When Ga2SeTe2 (R-3m) is calculated with HSE06, the calculated band gap is 0.00 eV. Measurements on Ga2SeTe2 (defect zincblende, vacancies without long-range order, F-43m) find a band gap of 1.27 eV (optical transmission and reflectance). We ran HSEsol on La2NiZrO6 (R-3) (remark: not the ground state) and found that its largest spin moment on one atom is 1.737 μB.